MgSnN2 (magnesium tin nitride) in I-42d, tetragonal by a thermal average over PBEsol's bands (fitted to HSE06's) => HSE06 conductivity effective mass of electrons 0.200 m_e
Mo4N2H in P-3m1, trigonal, spin-orbit: if heavy by anisotropic Eliashberg theory in r2SCAN => Tc (anisotropic Eliashberg, r2SCAN, any SOC correction included) 0.4 K
GeSiB6(100) surface in Imma, orthorhombic by DFT-r2SCAN => specific surface energy 2.26 J m⁻²
Cu2MgO4 in I4_1/amd, tetragonal by DFT-HSE06 => lattice contribution to the a-axis thermal conductivity at 300 K (HSE06 + BTE) 47.51 W/(m·K), phononic thermal conductivity κph parallel to the crystallographic b axis at 300 K from the BTE at the HSE06 level 47.51 W/(m·K), lattice thermal conductivity along the c axis at 300 K (BTE, HSE06) 6.53 W/(m·K), phonon MFP at 50% of cumulative κL at 300 K from the HSE06 Boltzmann transport equation 59.3 nm, average isotopically pure lattice thermal conductivity at 300 K (BTE, HSE06) 34.65 W/(m·K), four-phonon scattering rate normalized to the total rate for heat-carrying phonons at 300 K (BTE at the HSE06 level) 6.1 %
V2O5 (divanadium pentoxide) in P2_1/m, monoclinic by r2SCAN+U+rVV10 => cell volume per atom 12.2 Å3/atom; vs measured: V2O5 (Pmmn): volume 12.80 Å³/atom (292 K, diffraction)
Sr2BeSi2O7 in P-42_1m, tetragonal by DFT-r2SCAN => static relative permittivity 7.5
BaMg6Si2As2 in R-3m, rhombohedral by DFT-HSE06 => calculated min. direct gap 1.77 eV
Nd2CuSbO7 in Imma, orthorhombic, temperature: 300 by Boltzmann equation in r2SCAN+U (remark: without scattering by spins) => r2SCAN+U direction-averaged lattice thermal conductivity κL at 300 K 3.80 W/(m·K), lowest directional κL at 300 K (r2SCAN+U, phonon BTE) 3.74 W/(m·K), κL,max/κL,min at 300 K from the r²SCAN+U phonon BTE 1.07
gamma-trisilicon tetranitride by r2SCAN+rVV10 => G-modulus 275 GPa, elastic modulus (E) 643 GPa; vs measured: shear modulus 148 GPa (γ, spinel, nanoindentation), Young's modulus 583.8 GPa (cubic spinel (gamma), ceramic, Brillouin scattering)
Ti2SiC3 in R3m, rhombohedral by DFT-r2SCAN => calculated bandgap energy 0.00 eV
ScTiB4 in Pmma by DFT-PBEsol => calculated density 4.16 g/cm^3, formation energy with respect to competing phases 14 meV per atom, total density of states (TDOS) at EF 0.23 per eV per atom
Mg2Zn2N2IBr(100) surface in Pbca, orthorhombic by r2SCAN+rVV10 => specific surface energy 0.87 J m⁻²
SrBi2O4 in C2/m, gap: HSE06, wavelength: 193, period: 100, width: 30, height: 150 by Meep, on r2SCAN with the gap of HSE06 => wire-grid extinction ratio (ER) at λ = 193 nm 35.0 dB, transmission of the wire grid at 193 nm 30 %
RuSi (ruthenium monosilicide) in F-43m, cubic by HSEsol => cell volume per atom 17.7 Å3/atom
FeCoNi2 in P4/mmm, tetragonal, transition: Curie by r2SCAN linear response, Monte Carlo => Curie temperature from linear response 1890 K
Zn2AuGaTe4 in I-42m, tetragonal, temperature: 600, bands: hse06, carriers: holes, doping: 19 by derived from AMSET without the carriers' screening of phonons (r2SCAN's bands fitted to HSE06's, with spin-orbit coupling), and from the phonons' Boltzmann equation (r2SCAN) => p-type zT_max at 600 K with κ_lat extrapolated from 300 K 0.96